First-principles data

1. SiS2-type BeCl2: vdW-DF3-opt1 calculated smallest direct gap 6.545 eV
2. Ca3SiO [Imma], -1% biaxial strain in the (001) plane: r2SCAN+D3(BJ) calculated smallest direct gap 0.207 eV [observed: unstrained Ca3SiO (Imma): band gap 0.87 eV (powder, diffuse reflectance)]
3. CdPbO3 [R-3]: r2SCAN+rVV10 (remark: doubtful: the gap is so narrow that the bands may be inverted) mean electron mass 0.12 electron masses
4. β-Li3Sb, +1.2% shear strain between [110] and [001]: AM05 energy relative to the unstrained cell 0.370 meV/atom, shear stress 0.587 GPa